DFT results

When WSeTe (No. 187) (+1% biaxial strain in the (0001) plane) is calculated with HSE06@PBE, the calculated electronic band gap is 0.9 eV.
We ran HSE03 on Fe2CaSi4O12 (No. 5) (remark: not the ground state) and found that its calculated electronic band gap is 3.6 eV.
When TiGe (No. 216) is calculated with HSEsol (remark: doubtful: the step to a band edge, which was taken from another method's bands, may not hold here), the calculated electronic band gap is 0.7 eV.
When ZrS3 (P21/m) is calculated with GFN1-xTB (tight binding) (remark: doubtful: it relaxed to a cell whose proportions differ from the given one's by over 8%), the calculated electronic band gap is 1.0 eV. Experiment gives ZrS3 (P21/m) a band gap of 2.0 eV (roughly, at an unstated temperature).
We ran PBE+D3 on ZnSnO3 (zinc metastannate) (No. 13) and found that its calculated electronic band gap is 0.0 eV. In experiments on ZnSnO3 (phase not stated), the band gap is 3.5 eV (1e+20 carriers per cm³).
When Pb2Mo (No. 139) is calculated with DFT (PBEsol), the calculated electronic band gap is 0.0 eV.
When Al5Cu2 (No. 194) is calculated with PW91, the calculated electronic band gap is 0.0 eV.
When zinc-blende ZnS (F-43m) (+3% biaxial strain in the (001) plane, other dimensions held) is calculated with GLLB-SC, the calculated electronic band gap is 3.3 eV. Experimentally, unstrained ZnS (β, F-43m) has a band gap of 3.6 eV (0 K).
We ran hybrid DFT (HSE06) on SiGe (P-6m2) (-1% biaxial strain in the (10-10) plane) and found that its calculated electronic band gap is 0.9 eV. Measurements on Si0.5Ge0.5 (alloy, amorphous) find an optical gap of 1.43 eV (film, hydrogenated a-Si,Ge:H, about 50 at.% Ge, magnetron sputtered, Tauc plot).
We ran DFT (r2SCAN) on BaCaYTaO6 (F-43m) and found that its calculated electronic band gap is 3.9 eV.
When α-lithium iodate (+1% uniaxial strain along [0001]) is calculated with DFT (r2SCAN), the calculated electronic band gap is 3.7 eV. Measurements on unstrained LiIO3 (P63) find a band gap of 4.0 eV (room-temperature experimental gap).
We ran DFT (PBE) on Pb3Zr2TiO9 (Amm2) and found that its calculated electronic band gap is 2.7 eV.